DFT results

Q: What does r²SCAN give for BiO₃Sc [I4/mcm, #140]?
A: The volume is 13.0 Å³ per atom.
In the lab, BiO3Sc (C2) shows a volume of 13.73 Å³/atom (diffraction).

Q: What does LDA give for MnZn [Pm-3m]?
A: The volume is 12.2 Å³ per atom.
As measured, it has a volume of 14.47 Å³/atom (diffraction).

Q: What does vdW-DF give for Pt2Si [I4/mmm] (+1.2% biaxial strain in the (110) plane)?
A: The volume is 16.9 Å³ per atom.
As measured, unstrained Pt2Si (I4/mmm) has a volume of 15.49 Å³/atom (diffraction).

Q: What does GGA-PBE give for Cs₃NbO₈ [I4̄2m, #121]?
A: The volume is 20.1 Å³ per atom.

Q: What does GGA-PBE give for ZnSiP2 [P3m1]?
A: The volume is 19.6 Å³ per atom.

Task: estimate the MACE-MPA-0 (machine-learned potential) result for CoHfSi₄ [Amm2, #38].
Answer: volume 14.1 Å³ per atom

Q: What does r2SCAN+rVV10 give for As3N5 [Imm2]?
A: The volume is 11.2 Å³ per atom.

Task: estimate the GGA-PBE result for Ge₂HfSi₆Ti₃ [P2, #3] (pressurized to 6 GPa).
Answer: volume 14.6 Å³ per atom

Q: What does GGA-PBE give for ordered AlP₀.₅As₀.₅ [P3m1, #156]?
A: The volume is 22.2 Å³ per atom.

Task: estimate the GGA-PBEsol result for N₂VZr [R3̄m, #166].
Answer: volume 10.1 Å³ per atom

Q: What does GGA-PBEsol give for Cu₃Se₂Te [P3m1, #156] (biaxial ε_∥ = +1%, (0001) plane)?
A: The volume is 20.6 Å³ per atom.

Task: estimate the rigid-ion Morse (force field) result for ordered Sn₀.₂₅Si₀.₇₅O₂ [P2/m, #10].
Answer: volume 9.2 Å³ per atom

Task: estimate the r²SCAN result for CNi₈O [P4/mmm, #123] (ferromagnetic order) (remark: doubtful).
Answer: volume 10.3 Å³ per atom

Q: What does PET-OMAD-S (machine-learned potential) give for Al₂Ga [P3̄m1, #164] ([0001] axis strained uniaxially by +3%)?
A: The volume is 16.6 Å³ per atom.

Task: estimate the GGA-PBEsol result for AuCuO₄ [Amm2, #38].
Answer: volume 10.9 Å³ per atom

Q: What does MACE-MPA-0 (machine-learned potential) give for As₂Mg₄S [P4/mmm, #123]?
A: The volume is 22.2 Å³ per atom.

Q: What does GGA-PBE give for rhombohedral BiFeO3 [R3c] (remark: not the ground state)?
A: The volume is 12.4 Å³ per atom.
In experiments on it, the volume is 12.36 Å³/atom (296 K, diffraction).

Q: What does optB88-vdW give for CuLiO₂ [C2/m, #12] (pressurized to 10 GPa)?
A: The volume is 8.6 Å³ per atom.

Q: What does GGA-PBE give for Ge₃HfO₈ [Immm, #71] ([010] axis strained uniaxially by +1.5%)?
A: The volume is 10.8 Å³ per atom.

Q: What does LDA give for ordered ZrS₁.₅Te₀.₅ [Pmn2₁, #31] (biaxial ε_∥ = -1%, (010) plane)?
A: The volume is 22.9 Å³ per atom.

Task: estimate the rev-vdW-DF2 result for CoI₂ [P3̄m1, #164].
Answer: volume 26.7 Å³ per atom

Q: What does AM05 give for cubic perovskite BaNbO₃?
A: The volume is 13.6 Å³ per atom.
When it is measured, the volume is 13.18 Å³/atom (diffraction).

Task: estimate the PET-MAD-S 1.6 (machine-learned potential) result for monoclinic ZrO2 [P21/c] (+1.5% biaxial strain in the (001) plane).
Answer: volume 12.0 Å³ per atom
In experiments on unstrained ZrO2 (P21/c), the volume is 11.70 Å³/atom (diffraction).

Task: estimate the r²SCAN result for δ-MoN [P63mc] (-3% uniaxial strain along [0001]).
Answer: volume 10.0 Å³ per atom
When unstrained MoN (P63mc) is measured, the volume is 10.01 Å³/atom (diffraction).